rigid-ion Morse (force field) predicts that SnO2 (space group C2) has a cell volume per atom of 31.9 A^3/atom. As measured, SnO2 (P42/mnm) has a volume of 11.92 Å³/atom (diffraction).

GGA-PBE gives RhCo (space group P-6m2) (-2% isotropic strain within the (0001) plane) a cell volume per atom of 12.5 A^3/atom.

GFN1-xTB (tight binding) predicts that InGaN2 (space group P3m1) has a cell volume per atom of 15.0 A^3/atom.

optB88-vdW predicts that BeZnO2 (space group Pmn21) (-1% isotropic strain within the (001) plane) has a cell volume per atom of 9.3 A^3/atom.